Simulation summary

When a neutral Zn-on-Be antisite (site 1 of 2) in Be2ZnTe3 (Cc) (36-atom cell) is calculated with B1WC, the calculated widest gap near the Fermi level is 2.726 eV and the calculated gap between filled and empty levels is 2.726 eV.
When BaSiO3 (R-3m) is calculated with r2SCANh, the calculated widest gap near the Fermi level is 5.347 eV and the calculated gap between filled and empty levels is 5.347 eV.
We ran PBEsol on PdGd2BaO5 (P4/mbm) and found that its calculated widest gap near the Fermi level is 2.223 eV and its calculated gap between filled and empty levels is 2.223 eV.
When In7GaSe4S4 (P1) is calculated with M06-HF, the calculated widest gap near the Fermi level is 5.656 eV and the calculated gap between filled and empty levels is 5.656 eV.
When undoped Ba5Ta4O15 (P-3m1) is measured, the band gap is 4.5 eV (powder, diffuse reflectance). When Hf substituting for Ta (3-fold site) in Ba5Ta4O15 (P-3m1) (1 in 4) is calculated with HSE06, the calculated widest gap near the Fermi level is 3.647 eV, the calculated gap between filled and empty levels is 0.000 eV, the net spin moment of the cell is 1 μB and the largest spin moment on one atom is 0.309 μB.
When Cd_Ga (site 2 of 7) in AlGa7P4As4 (R3m) (14.3% Cd doping) is calculated with HSE03 (remark: doubtful: the moment doesn't fit the electron count, so bands are partly filled on this k-mesh), the calculated widest gap near the Fermi level is 0.346 eV, the calculated gap between filled and empty levels is 0.000 eV, the net spin moment of the cell is 0.556 μB and the largest spin moment on one atom is 0.275 μB.
We ran HSE06 on neutral V_Ag (next to 2 O) in In2Ag2SO3 (Pm) (simulation box of 32 atoms) and found that its calculated widest gap near the Fermi level is 0.203 eV and its calculated gap between filled and empty levels is 0.000 eV.
When Pb_Al (site 3 of 5) in Al5Ga2Sb7 (R3m) (6.67% Pb doping) is calculated with r²SCAN, the calculated widest gap near the Fermi level is 0.386 eV and the calculated gap between filled and empty levels is 0.000 eV.
When neutral Cu_Hf in HfCuInSe3 (Cmcm) (simulation box of 36 atoms) is calculated with vdW-DF2, the calculated widest gap near the Fermi level is 0.587 eV and the calculated gap between filled and empty levels is 0.000 eV.
Experiment gives BaSi2 (phase not stated) a band gap of 1.3 eV (indirect, approximate). When SrSi2-type BaSi2 is calculated with CAM-B3LYP (remark: doubtful), the calculated widest gap near the Fermi level is 2.763 eV and the calculated gap between filled and empty levels is 2.763 eV.
When Cl_Br in KHBr2 (I4/mcm) (1 of 16 replaced) is calculated with r2SCAN+rVV10, the calculated widest gap near the Fermi level is 5.229 eV and the calculated gap between filled and empty levels is 5.229 eV.
We ran HSE06 on SnPb3SSe3 (Pmm2) and found that its calculated widest gap near the Fermi level is 0.392 eV and its calculated gap between filled and empty levels is 0.392 eV.